Sc₂InAl₂N₅ (C2/m), (110) surface, 5.9 Å thick film / PBE / calculated E_g^dir 0.605 eV
CdGeBrCl₅, sheet / r2SCAN (remark: doubtful) / hole effective mass (harmonic mean over directions) 2.989 m0
Mg₂TiGeO₆ (R3), In substitutional on Ge, site fraction 1/4 / PBE / total spin moment per cell 0.999 Bohr magnetons / highest spin magnetic moment among all atomic sites 0.104 Bohr magnetons
cubic CsCaBr₃ / LDA / cell volume per atom 34 Å^3/atom
NaBiTi₂O₆ (R3), Nb substitutional on Ti (6-fold site), 12.5% Nb substitution / PW91 (remark: doubtful) / total spin moment per cell 0.019 Bohr magnetons / highest spin magnetic moment among all atomic sites 0.005 Bohr magnetons
Pb₂STe (Pmm2) / PBE / calculated VBM–CBM gap 0.6 eV
Zr₂NbMoC₄ (C2/m), neutral Zr-on-Nb antisite defect, supercell size: 32 atoms / r2SCAN / N(E) within ~0.4 eV of E_F 0.343 states/eV per atom
SnGe2SiO8 (P-1) / SevenNet-l3i5+D3(BJ) (machine-learned potential) / E_f -1.9 eV atom⁻¹
HfNiSi2 (Pmn21), (100) surface, 3.8 Å film / r2SCAN / N(E) within ~0.2 eV of E_F 0.362 states/eV per atom
GeSe, sheet / LDA / ionization potential (IP) 4.9 eV
SiO₂ (R32), Ga substitutional on Si, site fraction 1/9 / PBE / total spin moment per cell 1.001 Bohr magnetons / highest spin magnetic moment among all atomic sites 0.173 Bohr magnetons
I-AuBr (I41/amd) / PBEsol / cell volume per atom 28 Å^3/atom [experimental value: volume = 27.85 Å³/atom (diffraction)]
W2S3Se (Cm) / PBE+D3(BJ) / calculated E_g^dir 1.477 eV
AgInSe₂ (P4/nmm), neutral Ag vacancy, supercell size: 32 atoms / r2SCAN / N(E) within ~0.4 eV of E_F 0.302 states/eV per atom
cubic CdS (F4̄3m) / PBE+D3 / cell volume per atom 25 Å^3/atom [experimental value: volume = 24.81 Å³/atom (diffraction)]
AlSb (F-43m), (110) surface, 13.2 Å film / RPBE / surface energy per unit area 0.5 J m⁻²
rock-salt LaSe, (110) surface, 10.6 Å thick film / PBEsol / workfunction 2.5 eV
Al3GaTe4, sheet / PBE0@PBE / calculated VBM–CBM gap 2.7 eV
Li₂RhPtGa₄ (R3̄m), neutral interstitial C, supercell size: 32 atoms / vdW-DF2 / N(E) within ~0.4 eV of E_F 0.304 states/eV per atom
L10 MnGa (P4/mmm), (110) surface, 7.5 Å thick film / LDA / workfunction 4.7 eV
InBP₂ (P3m1) / MACE-MPA-0 (machine-learned potential) (remark: without LO-TO splitting) / highest phonon wavenumber at q = 0 (without LO–TO splitting) 585 cm⁻¹
Sn₂S₃Se (P2/m), Cl substitutional on Se, site fraction 1/4 / PBE+D3 (remark: doubtful: it includes the strain energy of another functional's geometry) / energy of substitution -0.7 eV
Hf3Sb2S3 (P-62m), (10-10) surface, 12.5 Å film / vdW-DF-cx / workfunction 4.3 eV
Mo₄SSe₇ (Pm), Cl substitutional on Se (site 5 of 7), site fraction 1/14 / LDA / calculated widest band gap in the vicinity of the Fermi level 0.585 eV / calculated E_gap (HOMO-LUMO) 0.000 eV
LuReNiAl (F4̄3m), neutral Ni-on-Lu antisite defect, vs. pure elements, 32 atoms/cell / PET-OMat-S (machine-learned potential) / energy of formation -0.5 eV
PtGe2 (Pnnm), Ga substituting for Ge, under +1% of biaxial strain in the (100) plane, 25% Ga / r2SCAN / N(E) within ~0.4 eV of E_F 0.429 states/eV per atom
ScInAl₂N₄ (Imma), (110) surface, 10.8 Å thick film / PBEsol / mean nearest-neighbor separation 2.080 Å / height difference between the highest and lowest nuclei in the film 8.991 Å / minimum atomic pair distance r_min 1.968 Å
Rb₂B₂SeS₅ (P2₁) / MS2 (remark: doubtful: it includes the strain energy of another functional's geometry) / E_f -0.8 eV atom⁻¹
A15 W, (001) surface, 8.2 Å thick film / PBE / workfunction 3.9 eV [experimental value: W (Im-3m): work function = 4.5 eV (single crystal, (001) face, photoemission)]
EuTe (Fm-3m), (001) surface, 12.7 Å film / PBEsol / surface energy per unit area 0.4 J m⁻²
SiSe₂ (C2/c) / rev-vdW-DF2 / a-axis lattice constant 11.12 Å / cell length b 5.971 Å / lattice parameter c 5.897 Å
α-NaFeO2-type KBiS₂, (112̄0) surface, 6.2 Å thick film / MACE-MPA-0 (machine-learned potential) / surface energy per unit area 0.5 J m⁻²